W-Pd-Pt compound WPdPt (space group Cmcm)
functional: HSE06
remark: without LO-TO splitting
ω_max(Γ): 237 1/cm

Mn-Ni-Al compound MnNi2Al (space group Fm-3m)
functional: PBEsol
remark: without LO-TO splitting
ω_max(Γ): 326 1/cm

Al2CO (space group I-42d)
functional: SCAN+rVV10
theoretical E_g^dir: 2.700 eV

Ca2CoPtN2 (space group Pmmm)
functional: r²SCAN
density of states within about 0.4 eV of the Fermi energy: 0.452 states/eV per atom
highest phonon frequency at q = 0 for the cell used in the calculation: 967.4 1/cm

Ca-Pd-Al compound CaPdAl6 (space group P4/mmm), ε_biax = -0.8% in the (001) plane
functional: r²SCAN
density of states within about 0.2 eV of the Fermi energy: 0.276 states/eV per atom
E_strain: 0.520 meV atom⁻¹
average of the two in-plane principal stresses (tension taken as positive): -0.750 GPa

Nb3B2 (space group P4/mbm), on the lattice of V3B2
functional: HSE06
theoretical bandgap: 0.0 eV

AlScSe2O6F2 (space group Pm)
functional: PBEsol
average volume per atom: 13 A^3/atom

Ni-Cu-Al compound NiCuAl2 (space group R3m)
functional: HSE06
density of states within about 0.2 eV of the Fermi energy: 0.252 states/eV per atom
average Fermi velocity: 7.699 10⁵ m/s

1T-PdTe2, under uniaxial strain of -2.25% in the [0001] direction, other dimensions fixed
functional: HSE06
theoretical bandgap: 0.0 eV
experimental value: unstrained PdTe2 (P-3m1): band gap 0 eV (a metal, no gap)

cadmium zinc selenide (CdZn4Se5) (space group R3m), ε_biax = -2.25% in the (0001) plane
functional: r2SCAN+D3(BJ)
E_strain: 9.283 meV atom⁻¹
average of the two in-plane principal stresses (tension taken as positive): -2.892 GPa

Be2SSe (space group I-42d), 10 GPa
functional: HSE06
theoretical E_g^dir: 3.494 eV

sodium beryllium phosphide (NaBeP) (space group P4/nmm)
functional: LAK
theoretical E_g^dir: 2.378 eV

cesium lithium telluride (CsLiTe) (space group P4/nmm)
functional: LDA
c13: 14.53 GPa
c33: 33.37 GPa
c44: 5.69 GPa
Poisson's ratio (Voigt–Reuss–Hill average): 0.293
speed of sound (longitudinal, polycrystalline): 2.703 km/s
polycrystalline shear wave velocity: 1.462 km/s

BeLi2SiTe4 (space group I-4)
functional: HISS
theoretical E_g^dir: 2.879 eV
m_h* (harmonic average over directions): 0.368 m0
modulus of rigidity (Hill average): 17.52 GPa
modulus of elasticity (Hill average): 45.04 GPa
c11: 53.61 GPa
c12: 19.96 GPa

W5Ru3 (space group P-4m2)
functional: r²SCAN
average volume per atom: 15 A^3/atom

Co4CuFeSc2C2 (space group I4/mmm), 4 GPa
functional: AM05
density of states within about 0.2 eV of the Fermi energy: 0.575 states/eV per atom